We ran r²SCAN on TiHfAs in P4/nmm, No. 129 and found that its mean Bader charge (Hf) is 1.22 e, its mean Bader charge (Ti) is 0.74 e and its mean Bader charge (As) is -1.96 e.
When NpNaCsF6 in P-31c, No. 163 is calculated with r²SCAN, the magnetic moment is 0.33 μB per atom.
We ran r2SCAN+rVV10 on C13H13Cl3N2OPt in P-1, No. 2 and found that its calculated least direct gap with spin-orbit coupling is 2.37 eV.
We ran r2SCAN+rVV10 on AgRb3S2 in Ibam, No. 72 and found that its calculated least direct gap is 2.17 eV.
When Ga5Ir in I4/mcm, No. 140 is calculated with r²SCAN, the interband ε2 (0.5 eV) is 49, the interband ε2 (0.75 eV) is 31, the interband ε2 (1 eV) is 25, the interband ε2 (1.25 eV) is 18, the interband ε2 (1.5 eV) is 19 and the interband ε2 (2 eV) is 18.
When L12 PdNi3 is calculated with r²SCAN, the magnetisation is 0.67 T and the spin polarisation at Fermi level is -78 %. Measurements on Ni0.75Pd0.25 (alloy, Fm-3m) find a saturation moment per atom of 0.59 μB.
When C16H14Cu2I2S2 in P-1 is calculated with r2SCAN+rVV10 shifted to the HSE06 gap, the refractive index at 589 nm (at 4° from a) is 1.90, the refractive index at 589 nm (at 21° from c) is 2.01 and the refractive index at 589 nm (nearly perpendicular to the ac plane) is 2.04.
When PbTmCuSe3 in Pnma is calculated with r²SCAN, the electron effective mass is 0.57 electron masses.
We ran r²SCAN on Ga2In6Sr in P4/mmm, No. 123 and found that its field gradient Vzz (Sr) is 2.36 ×10²¹ V/m², its field gradient's asymmetry (Sr) is 0.00, its quadrupole coupling size (Sr) is 17.4 MHz, its highest NQR line (Sr) is 2.90 MHz, its field gradient Vzz (Ga) is -0.61 ×10²¹ V/m² and its field gradient's asymmetry (Ga) is 0.00.
When Ta2FeB2 in Immm is calculated with r²SCAN, the volume is 11.2 Å³ per atom.
When AlCrSc2C in P4/mmm, No. 123 is calculated with r²SCAN, the formation energy is -0.47 eV per atom.
We ran r²SCAN on AmPa2O6 in P-3m1, No. 164 and found that its plasma frequency is 1.13 eV, its rms Fermi velocity is 1.16 ×10⁵ m/s, its resistivity times mean free path is 48.0 ×10⁻¹⁶ Ω m², its lowest plasma frequency is 0.97 eV, its highest plasma frequency is 1.20 eV and its resistivity times mean free path along best axis is 43.0 ×10⁻¹⁶ Ω m².
We ran r²SCAN on AuAg5Se3 in P-1, No. 2 and found that its mean Bader basin volume (Ag) is 20.0 Å³, its mean Bader basin volume (Au) is 23.6 Å³ and its mean Bader basin volume (Se) is 23.8 Å³.
We ran r2SCAN + SOC on ScVMn4 in R3m and found that its magnetic anisotropy constant is -1.67 MJ/m³, its magnetic anisotropy energy is -0.19 meV per magnetic atom and its spin magnetisation is 0.49 T.
When Mn(PO4)F in P-1 is calculated with r2SCAN+U, the elastic constant (C11) is 159 GPa, the elastic constant (C12) is 18.2 GPa, the elastic constant (C13) is 37.1 GPa, the elastic constant (C22) is 200 GPa, the elastic constant (C23) is 55.3 GPa and the elastic constant (C33) is 182 GPa.
When Mg2ScLa8 in C2/m, No. 12 is calculated with r²SCAN, the calculated band gap is 0.00 eV.